Sn4P7N [R3]
functional: r²SCAN
crystal density: 4.927 g cm⁻³
average nearest-neighbor distance: 2.195 Å
unit-cell parameter a: 8.726 Å
c-axis lattice parameter: 10.82 Å
mean N NN distance: 1.695 Å
mean P NN distance: 2.062 Å

In4Ga3Te6Se [No. 2], neutral Te-on-Ga antisite (TeGa) (site 1 of 2), 28-atom supercell, referenced to the pure elements
functional: GGA-PBEsol
defect formation enthalpy ΔH_f: 0.73 eV

V4W3Cr (110) surface [No. 123], film thickness 6.4 Å
functional: GGA-PBEsol
electronic DOS in a window of about ±0.2 eV centered on the Fermi energy: 1.125 states/eV per atom

BaAg2 [P6/mmm]
functional: PET-MAD-S 1.6 (machine-learned potential)
K_0: 42 GPa

Ca2AgIn5 [No. 139]
functional: r²SCAN
unit-cell parameter a: 6.510 Å
c-axis lattice parameter: 9.326 Å

Y3Pd8Cu [No. 8], neutral Pd vacancy (VPd) (site 2 of 4), supercell of 36 atoms
functional: MS-PBEl
electronic DOS in a window of about ±0.4 eV centered on the Fermi energy: 0.500 states/eV per atom

InAl4AsPSb3 [No. 8]
functional: CAM-B3LYP
remark: doubtful: it includes the strain energy of another functional's geometry
mixing enthalpy with respect to Cm InAl4As2Sb3 and Cm InAl4P2Sb3: 1.221 meV/atom

Rh2ZnGe (110) surface [No. 225], film thickness 4.2 Å
functional: GGA-PBEsol
vacuum work function: 4.86 eV

V3Nb2Cr2 [No. 12]
functional: mBEEF
electronic DOS in a window of about ±0.4 eV centered on the Fermi energy: 1.148 states/eV per atom

GaTaO4 (gallium tantalate) [No. 12]
functional: HSE
calculated band gap: 5.39 eV
measured: GaTaO4 (P2/c): band gap = 4.61 eV (powder, diffuse reflectance)

YV2Pd9 [No. 123]
functional: PBEsol+DMFT
long-time d-shell moment in the paramagnet (maximum over sites): 1.625 μ_B
maximum equal-time d-shell moment: 2.403 μ_B

YbPt2B [P6222], (11-20) surface, 6.2 Å film
functional: GGA-PBEsol
vacuum work function: 3.98 eV

Ca2HfPt7P3 [No. 22]
functional: HSE
electronic DOS in a window of about ±0.4 eV centered on the Fermi energy: 0.259 states/eV per atom

Pd2AuBi, thin (110)-oriented layer, approx. thickness 9 Å, Ag instead of the outermost Au
functional: GGA-PBEsol
vacuum work function: 4.54 eV

Hf2Rh6C (111) surface [No. 225], film thickness 13.7 Å
functional: PET-OMAD-S (machine-learned potential)
surface energy: 2.17 J m⁻²

Sn2SSe3 [Cm], sheet, 1 layer
functional: rVV10
cleavage energy E_cl: 0.37 J m⁻²

YNiB4 [No. 139], substitutional Al on the B site (AlB) (3-fold site), 1 out of 16
functional: GGA-PBEsol
substitution energy: 2.62 eV

HfSn4S3Se7 [No. 156], substitutional Fe on the Sn site (FeSn) (site 3 of 4), 1 out of 12
functional: r2SCAN+rVV10
unit-cell parameter a: 3.745 Å
c-axis lattice parameter: 30.51 Å
⟨d⟩ from the doped site to its 6 NNs: 2.406 Å
per-atom volume change ΔV/V_0: -1.587 %

Hf2NiGeSi (010) surface [No. 12], film thickness 7.7 Å
functional: GGA-PBEsol
electronic DOS in a window of about ±0.2 eV centered on the Fermi energy: 0.771 states/eV per atom

RuPtNi2Al2 (110) surface [No. 99], film thickness 9.9 Å
functional: GGA-PBEsol
electronic DOS in a window of about ±0.2 eV centered on the Fermi energy: 0.875 states/eV per atom

RbAg2AuSe2 [No. 12]
functional: HSE
calculated band gap: 2.51 eV

Ta6Mo (10-10) surface [No. 148], film thickness 10.5 Å
functional: r2SCAN+rVV10
electronic DOS in a window of about ±0.2 eV centered on the Fermi energy: 1.087 states/eV per atom

Ru2Co3, thin (001)-oriented layer, film thickness ~13 Å, {110}-oriented with respect to the parent cubic axes, Ir in place of the outermost Ru
functional: PBEsol+SOC
electronic DOS in a window of about ±0.2 eV centered on the Fermi energy: 1.523 states/eV per atom
largest atomic spin magnetic moment: 1.464 μ_B
largest absolute orbital contribution to an atom's magnetic moment: 0.086 μ_B

BaMg2S3 [No. 71], neutral S-on-Mg antisite (SMg), supercell of 30 atoms
functional: r²SCAN
calculated maximum gap around the Fermi energy: 2.140 eV
calculated E_LUMO − E_HOMO: 2.140 eV